1. Li2AuSn in F-43m, at 5 GPa: PET-OMAD-S (machine-learned potential) V/N 15.5 Å^3/atom; vs experiment: Li2AuSn (F-43m) at ambient pressure: volume 16.68 Å³/atom (diffraction)
2. ordered Al0.5In0.25Ga0.25Te0.25Se0.75, sheet, strained +2% along both in-plane axes: DFT (LDA) (remark: doubtful) ionization potential 6.01 eV